Computed values

Mn1 O5 P1 Tl1 in #62 by r²SCAN+U → atomic volume 13.7 Å³ per atom
Al4 Ni1 Y1 in #63 by r2SCAN meta-GGA → atomic volume 17.0 Å³ per atom
SmMgN2S in P4/nmm by r²SCAN+rVV10 → atomic volume 17.3 Å³ per atom
Be2 Ga1 P1 Te2 in #156 by r2SCAN meta-GGA → atomic volume 21.8 Å³ per atom
In2 Li3 Rh3 in #224 by r2SCAN meta-GGA → atomic volume 14.9 Å³ per atom
Ba1 Cu4 La1 O8 in #65 by r2SCAN meta-GGA → atomic volume 14.3 Å³ per atom
Cu2Hg2Se2IBr in P21 by HSE06+D3 → atomic volume 25.8 Å³ per atom
CoIn2 in Fddd, no spin by GGA-PBE → atomic volume 18.6 Å³ per atom [experiment: CoIn2 (Fddd): volume = 18.46 Å³/atom (diffraction)]
Au1 Pb1 Pd1 in #62 by r2SCAN meta-GGA → atomic volume 20.1 Å³ per atom
Mo1 Pt1 Si1 in #189 by GGA-PBE → atomic volume 14.8 Å³ per atom
Bi1 Pb1 Pd2 in #8 by r2SCAN meta-GGA → atomic volume 21.2 Å³ per atom
Cs2KU2Si4O14 in Cmmm by r2SCAN meta-GGA → atomic volume 16.5 Å³ per atom [experiment: volume = 16.42 Å³/atom (296 K, diffraction)]
CaRh2B2 in Fddd by r2SCAN meta-GGA → atomic volume 14.4 Å³ per atom [experiment: volume = 14.29 Å³/atom (diffraction)]
Br3 Cs1 In1 in #164 by r²SCAN+rVV10 → atomic volume 39.6 Å³ per atom
Ti3W2O11Cl2 in P21 by r²SCAN+rVV10 → atomic volume 14.3 Å³ per atom
I6 Pb2 Pt1 in #14 by r²SCAN+rVV10 → atomic volume 36.0 Å³ per atom
Cr2 Li3 O6 Tc1 in #12 by r²SCAN+rVV10 → atomic volume 8.8 Å³ per atom
F6 K2 Li1 Rh1 in #225 by r2SCAN meta-GGA → atomic volume 12.9 Å³ per atom
Al4 Co8 Fe3 Ti1 in #221 by r2SCAN meta-GGA → atomic volume 11.6 Å³ per atom
epsilon-Fe₅Al₈ by r2SCAN meta-GGA → atomic volume 13.0 Å³ per atom
Na3Li in Pm-3n by r2SCAN meta-GGA → atomic volume 33.6 Å³ per atom
Fe3 Mn6 Se10 in #21 by r2SCAN meta-GGA → atomic volume 24.6 Å³ per atom
Ce3 O10 Th2 in #166 by r2SCAN meta-GGA → atomic volume 13.9 Å³ per atom
Bi2 Cl1 O4 Sr1 in #123 by r²SCAN+rVV10 → atomic volume 17.6 Å³ per atom